First-principles data

monoclinic indium orthoniobate by B3LYP -> average volume per atom 12.4 Å3/atom; vs expt.: volume = 11.96 Å³/atom (diffraction)
zircon-type holmium vanadate by PBE+U (remark: 4f levels left out) -> calculated minimum direct band gap 2.97 eV; vs expt.: band gap = 3.79 eV (optical absorption)